Computed values

* In₅As₄Sb in Imm2, no. 44: r2SCAN+D3(BJ) volume 29.3 Å3/atom
* SnTi₂ in P6₃/mmc, no. 194: HISS volume 17.7 Å3/atom [experiment: volume 17.81 Å³/atom (diffraction)]
* Hf4N in Pm-3m, -0.75% uniaxial strain along [001]: revTPSS volume 17.7 Å3/atom
* MgRu2Al3 in P4/mmm: r2SCAN volume 14.7 Å3/atom
* AlCdCuS₃ in Cm, no. 8: r2SCAN volume 20.5 Å3/atom
* LuBa₂AsO₆ in Fm3̄m, no. 225: PBEsol volume 13.3 Å3/atom
* Ba₂SiO₄ (barium orthosilicate) in Fddd, no. 70: MACE-MPA-0 (machine-learned potential) volume 18.2 Å3/atom [experiment: Ba2SiO4 (Pnma): volume 15.84 Å³/atom (diffraction)]
* VAlNaO₄ in I4̄, no. 82: r2SCAN volume 14.4 Å3/atom
* Cs2KLuCl6 in Fm-3m: PBEsol volume 33.2 Å3/atom
* SnZrHf in I4mm, no. 107: HSE06 volume 22.0 Å3/atom
* TiWTa in Amm2, no. 38: HSE06 volume 16.8 Å3/atom
* GaRuSr₂ in R3m, no. 160, external pressure of 3 GPa: r2SCAN volume 29.9 Å3/atom
* AlIn3P3Sb in Pm, +2.4% uniaxial strain along [100]: r2SCAN volume 26.6 Å3/atom
* GaBP₂ in P3m1, no. 156, biaxially strained by -3% in the (0001) plane: PBEsol volume 14.8 Å3/atom
* Ga2Se2Te in I41md: B3PW91 volume 29.7 Å3/atom [experiment: volume 28.26 Å³/atom (diffraction)]
* Au₂Pd₃Zr in Cmmm, no. 65: OFR2 volume 16.2 Å3/atom
* AgCu₃Ti₂ in P6̄m2, no. 187: PBEsol volume 13.7 Å3/atom
* PtCaH₄ in Immm, no. 71: r2SCAN volume 10.8 Å3/atom
* AgRu7 in P4/mmm: HSE12 volume 13.7 Å3/atom
* HfZrSe2Te2 in Cm, -3% biaxial strain in the (100) plane: rVV10 volume 27.5 Å3/atom
* W₅Nb₃ in Cmmm, no. 65: SCAN volume 16.3 Å3/atom
* MgHgSe₂ in P3m1, no. 156: HSE06 volume 27.9 Å3/atom
* Mg₄Na₂Cs₂As₃P in I4mm, no. 107: PBEsol volume 27.8 Å3/atom
* Mg2Sc2Ni in Fmmm: HSE06 (remark: doubtful: the k-mesh, or the interpolation on it, may be too coarse) volume 20.4 Å3/atom